Simulation summary

1. tetragonal W2B in I4/mcm, (101) surface, 3.6 Å film: PBEsol theoretical band gap 0.00 eV [observed: bulk W2B (I4/mcm): band gap 0 eV (a metal, no gap)]
2. antifluorite Ir2P: rev-vdW-DF2 (remark: doubtful: it includes the strain energy of another functional's geometry) energy of formation -0.35 eV per atom
3. monoclinic Cu6Pt in C2/m, (100) surface, 8.6 Å film: PBEsol theoretical band gap 0.00 eV
4. delafossite InAgO2, tin replacing indium (Sn_In), 1 in 7: PBEsol lattice constant a 3.282 Å, lattice constant c 18.97 Å, mean distance from the doped site to its 6 nearest neighbours 2.105 Å, change in volume per atom 0.784 %
5. SnMg3, (0001)-oriented slab, about 10 Å thick: r²SCAN work function 3.67 eV
6. HfZrMo4 in F-43m: PBE lattice constant a 7.586 Å
7. half-Heusler PtTiGe in F-43m, (110) surface, 4.2 Å film: LDA ionization potential 4.52 eV
8. orthorhombic Mo2W2Ta in Fmm2, (010) surface, 4.5 Å film: PBE mean distance to the nearest neighbour 2.599 Å, distance between the film's outermost nuclei 2.384 Å, shortest distance between two atoms 2.514 Å
9. orthorhombic ordered Ta0.75Nb0.25C in Cmmm, neutral niobium-on-tantalum antisite (Nb_Ta) (site 1 of 2), 32-atom cell: r²SCAN density of states within about 0.4 eV of the Fermi level 0.316 states/eV per atom
10. rhombohedral Cu3AuOS in R3m, (11-20) surface, 6.6 Å film: PBE theoretical smallest direct gap 1.044 eV
11. HfSSe, freestanding sheet: r²SCAN theoretical band gap 1.23 eV
12. tetragonal PtLaGe in I41md, (110) surface, 6.1 Å film: WC density of states within about 0.2 eV of the Fermi level 0.716 states/eV per atom
13. rhombohedral Al2Ga2In3As7 in R3m: MACE-MPA-0 (machine-learned potential) shear modulus (Hill average) 24.63 GPa, Young's modulus (Hill average) 64.74 GPa, elastic constant C11 98.88 GPa, elastic constant C12 40.74 GPa, elastic constant C13 32.99 GPa, elastic constant C33 111.3 GPa
14. monoclinic ordered CsAl0.5Ga0.5S2 in C2: PBEsol hole mass (harmonic mean over directions) 1.940 m_e, shear modulus (Hill average) 8.26 GPa, Young's modulus (Hill average) 21.23 GPa, highest zone-centre vibration of the computed cell 470.2 cm⁻¹, energy of mixing from CsGaS2 and CsAlS2 in the C2/c structure 1.949 meV/atom, Poisson's ratio (Hill average) 0.286
15. tetragonal AlPS4 in I-4, (100) surface, 11.1 Å film: MACE-MPA-0 (machine-learned potential) surface energy 0.29 J/m²
16. Ge5Si in P3m1, As substituting for Si (site 2 of 2), 1 in 6: r²SCAN (remark: doubtful) net spin moment of the cell 0.375 μB, largest spin moment on one atom 0.028 μB
17. tetragonal NiPdGe in P4/nmm, neutral missing germanium atom (v_Ge), 24-atom cell: PBEsol density of states within about 0.4 eV of the Fermi level 0.408 states/eV per atom
18. 2H-Si, substitutional germanium (Ge_Si), under -1.5% of biaxial strain in the (0001) plane, 1 in 36: HSE06 theoretical widest gap near the Fermi level 0.985 eV, theoretical gap between filled and empty levels 0.985 eV [observed: undoped Si (4-layer polytype, P63/mmc): band gap 1.2 eV (optical transmission)]
19. rhombohedral Rh3MoZr2 in R-3m, niobium replacing zirconium (Nb_Zr), under -1.5% of biaxial strain in the (0001) plane ({111} on the underlying cubic axes), 1 in 8: PET-OMat-S (machine-learned potential) substitution energy 0.86 eV
20. tetragonal ordered Hf0.5Ti0.5N in P4/mmm, (110) surface, 8.8 Å film: PBEsol density of states within about 0.2 eV of the Fermi level 0.503 states/eV per atom
21. monoclinic ordered Hf0.5Ti0.5O2 in P2/c: PBEsol mean distance from Ti to its 6 nearest neighbours 1.966 Å
22. zinc-blende AlAs in F-43m, (110) surface, 4.1 Å film: r2SCAN+rVV10 (remark: doubtful: it includes the strain energy of another functional's geometry) surface energy 0.79 J/m²
23. LiRuGa2 in Fm-3m: optB88-vdW density of states within about 0.2 eV of the Fermi level 0.438 states/eV per atom, mean Fermi velocity 6.989 10⁵ m/s
24. orthorhombic ZnThLa in Ima2: r²SCAN density 8.770 g/cm³, mean distance to the nearest neighbour 3.039 Å, lattice constant a 5.281 Å, lattice constant b 7.905 Å, lattice constant c 7.916 Å, mean distance from Th to its 15 nearest neighbours 3.642 Å